Computed values

BeHgMg₂Se₄ (space group R3m)
functional: r2SCAN
volume per atom: 25 Å^3/atom

LiIn₂BiI₆ (space group R3)
functional: PET-MAD-S 1.6 (machine-learned potential)
volume per atom: 45 Å^3/atom

MgSrNF (space group R3m)
functional: r2SCAN
remark: doubtful: two programs disagree under PBEsol
volume per atom: 18 Å^3/atom

NiCu₃ (space group Pmmm)
functional: r2SCAN+rVV10
volume per atom: 11 Å^3/atom

Y₂CN₂O₂ (space group P6₃/mmc), +0.75% strain applied along the [0001] axis
functional: PET-OMat-S (machine-learned potential)
volume per atom: 14 Å^3/atom

BaBiO₂I (space group Cmcm)
functional: MACE-MPA-0 (machine-learned potential)
volume per atom: 26 Å^3/atom
expt.: volume = 24.69 Å³/atom (diffraction)

Ag₂CdVTe₄ (space group I4̄2m)
functional: HISS
remark: doubtful: it relaxed to a cell whose proportions differ from the given one's by over 8%
volume per atom: 32 Å^3/atom

PbCd5S6 (space group R3)
functional: r2SCAN
volume per atom: 27 Å^3/atom

NiCuZnAl (space group Cmm2)
functional: r2SCAN+rVV10
volume per atom: 12 Å^3/atom

Ba₄N₂HBr (space group R3̄m), biaxially strained by -0.75% in the (0001) plane
functional: r2SCAN
volume per atom: 26 Å^3/atom

BaCd₂Ge₂ (space group I4/mmm)
functional: WC
volume per atom: 24 Å^3/atom
expt.: volume = 25.03 Å³/atom (298 K, diffraction)

Ba₂SrCa₇Mg₂ (space group I4mm)
functional: PET-OMat-S (machine-learned potential)
volume per atom: 43 Å^3/atom